Simulation summary

herzenbergite (tin monosulfide) | r2SCAN50 | calculated band gap 3.17 eV [experimental value: band gap = 1.16 eV (orthorhombic (GeS-type, Pnma), single crystal, 20 K, x-polarised optical absorption)]
ScZr2MgN (P4/mmm), +0.8% equibiaxial strain in (001) | DFT (r2SCAN) | calculated band gap 0.00 eV
TiVB4 (P6/mmm) | r2SCAN+SOC | energy of formation -0.94 eV per atom
AlB2-type HfB2 (P6/mmm), +2.25% biaxial strain in the (10-10) plane, other dimensions held | DFT (PBEsol) | lowest optical phonon at the zone centre (negative if imaginary) 412.4 cm⁻¹